We ran MACE-MPA-0 (machine-learned potential) on the (1 1 0) facet of MgHf2N3I (P4/mmm) (t_film = 6.7 Å) and found that its E_surf is 0.66 J/m2. When the (1 0 0) facet of PdNiSi2 (Pmn2_1) (t_film = 10.2 Å) is calculated with PBE+rVV10L, the calculated energy band gap is 0.00 eV. When the (10-10) facet of AlIn5N6 (P31m) (t_film = 10.5 Å) is calculated with DFT-PBE, the ⟨dNN⟩ is 2.040 Å, the film thickness (nucleus to nucleus) is 9.064 Å and the shortest interatomic contact is 1.891 Å. We ran PBE+D3(BJ) on a Se dopant on a Br site (SeBr) in PtPBr (P3m1) (site fraction 1/9) and found that its length of lattice vector a is 3.550 Å, its lattice parameter c is 5.512 Å, its mean dopant–neighbour distance over the 3 closest atoms is 2.544 Å and its relative change in mean atomic volume is -4.716 %. We ran PW91 on the (0001) facet of alpha-quartz germanium oxide (P3_121) (t_film = 9.6 Å) and found that its EA is 4.99 eV. We ran DFT-r2SCAN on a Ge dopant on an In site (GeIn) (next to 3 As and 1 P) in CuPt-ordered In2PAs (site fraction 1/14) and found that its length of lattice vector a is 4.241 Å, its lattice parameter c is 20.77 Å, its mean dopant–neighbour distance over the 4 closest atoms is 2.488 Å and its relative change in mean atomic volume is -0.436 %. When In2GaAlAs4 (Pmm2) is calculated with DFT-PBE, the θD from elastic constants is 277.8 K. We ran DFT-PBEsol on the (0 0 1) facet of Ga2Al2GeO8 (C2/m) (t_film = 22.9 Å) and found that its E_vac − E_VBM is 6.77 eV. When HfZrTa2Te8 (P2/m) is calculated with PBE+D3(BJ), the length of lattice vector a is 6.498 Å, the cell parameter along the b axis is 3.744 Å, the lattice parameter c is 13.18 Å, the mass density is 8.558 g/cm³, the ⟨dNN⟩ is 2.829 Å and the conventional-cell β is 90.14 degrees. We ran DFT-PBE on the (11-20) facet of MgZn3S2Te2 (P3m1) (t_film = 4.2 Å) and found that its E_surf is 0.20 J/m2. We ran DFT-r2SCAN on Y2PN (P4/mmm) and found that its θD from elastic constants is 510.4 K. When a Ge dopant on an In site (GeIn) (next to 4 P) in In2Al3P4As (R3m) (site fraction 1/8) is calculated with DFT-PBEsol (remark: doubtful), the total spin moment ms of the cell is 0.149 Bohr magnetons and the highest spin moment of any atom is 0.018 Bohr magnetons. We ran DFT-PBEsol on the (0001) facet of gadolinium(III) chloride (GdCl3) (P6_3/m) (t_film = 8.1 Å) and found that its net magnetic moment μ is 1.75 Bohr magnetons per atom. When the (11-20) surface of MgSnSTe (R3m) (10.1 Å film) is calculated with DFT (LDA), the ⟨dNN⟩ is 2.586 Å, the film thickness (nucleus to nucleus) is 9.212 Å and the shortest interatomic contact is 2.433 Å. In experiments on In2O3 (phase not stated), the Young's modulus is 160.03 GPa (film, 298 K, crystallised by plasma bombardment at -800 V bias, on glass, 30 nm indentation depth, nanoindentation). When corundum-type indium sesquioxide is calculated with MACE-MPA-0 (machine-learned potential), the polycrystalline shear modulus in the Voigt-Reuss-Hill approximation is 62.02 GPa, the Young's modulus (Voigt–Reuss–Hill average) is 163.8 GPa, the elastic stiffness c11 is 260.0 GPa, the elastic stiffness c12 is 131.2 GPa, the elastic stiffness c13 is 102.0 GPa and the elastic stiffness c33 is 197.5 GPa. When a neutral Zn vacancy (site 2 of 3) in HgZnS2 (P3m1) (36-atom cell) is calculated with DFT-PBE, the average outward displacement of the defect's nearest neighbors is 0.119 Å and the greatest distance moved by any host atom is 0.166 Å. When the neutral O self-interstitial (O_i) in hafnium dioxide (HfO2) (Pbca) (O-rich environment, 24 atoms per supercell) is calculated with DFT-PBE, the defect formation energy is 1.38 eV. We ran r²SCAN+D3(BJ) on a 2D form of Sn2SSe3 (P2_1/m) (number of layers: 2) and found that its calculated energy band gap is 1.09 eV. As measured, undoped Ge0.8Si0.2 (alloy, Fd-3m) has a band gap of 0.86 eV (single crystal). When a neutral Si-on-Ge antisite defect (SiGe) (site 4 of 4) in Ge4Si (Imma) (30 atoms/cell) is calculated with PBE0, the calculated max. energy gap near EF is 1.518 eV and the calculated HOMO-LUMO gap is 1.518 eV. When a N dopant on an O site (NO) in rutile-type zirconium oxide (P4_2/mnm) (site fraction 1/16) is calculated with DFT (LDA) (remark: doubtful: it includes the strain energy of another functional's geometry), the ΔE_sub is 5.35 eV. When a neutral Na interstitial in NaLiNb2O6 (R3) (40-atom cell) is calculated with DFT-PBE, the calculated max. energy gap near EF is 3.888 eV and the calculated HOMO-LUMO gap is 0.000 eV. When the (11-20) facet of SnSiGe2 (P3m1) (hydrogen-terminated film, 6.2 Å thick) is calculated with DFT-PBEsol, the EA is 3.24 eV. When the neutral C vacancy (VC) (next to 3 Mo and 3 W) in TiWMoC2 (R3m) (35 atoms/cell) is calculated with SCAN, the N(E) within ~0.4 eV of EF is 0.530 states/eV per atom. We ran rSCAN on the (1 1 0) facet of c-boron monophosphide (t_film = 6.4 Å) (remark: doubtful: it includes the strain energy of another functional's geometry) and found that its E_surf is 2.08 J/m2. In experiments on CdBiO2Br (alloy, I4/mmm), the band gap is 2.76 eV (nanostructure, diffuse reflectance). We ran DFT-HSE06 on the (0 1 0) facet of CdBiO2Br (P2_1/m) (t_film = 6.3 Å) and found that its calculated energy band gap is 4.06 eV. When the (11-20) surface of Na3LiS4 (P-6m2) (6.5 Å film) is calculated with HSE06@PBE, the EA is 2.54 eV. When Hf2ZrTi2N5 (C2/m) is calculated with DFT-r2SCAN, the length of lattice vector a is 9.904 Å, the cell parameter along the b axis is 4.448 Å, the lattice parameter c is 7.004 Å, the mass density is 9.308 g/cm³, the ⟨dNN⟩ is 2.181 Å and the conventional-cell β is 134.8 degrees. When the (1 0 0) facet of Si9C (Imm2) (t_film = 3.7 Å) is calculated with DFT-PBEsol, the EA is 4.46 eV. We ran WC on a Pb dopant on a Sn site (PbSn) in zinc hexafluorostannate (ZnSnF6) (Pm) (site fraction 1/4) and found that its calculated max. energy gap near EF is 1.433 eV and its calculated HOMO-LUMO gap is 0.549 eV. Measurements on CdS (P63mc) find an electron affinity of 4.66 eV (photoemission ionisation energy minus band gap). When the (10-10) surface of wurtzite CdS (P63mc) (14.3 Å film) is calculated with PBE+D3(BJ), the EA is 4.48 eV. When the (11-20) facet of SrCaCu2Sb2 (P-3m1) (t_film = 6.8 Å) is calculated with DFT-PBE, the E_surf is 0.81 J/m2. We ran PBE+D3(BJ) on the (1 0 0) facet of Al5NP4 (Imm2) (t_film = 5.6 Å) and found that its E_vac − E_VBM is 5.34 eV.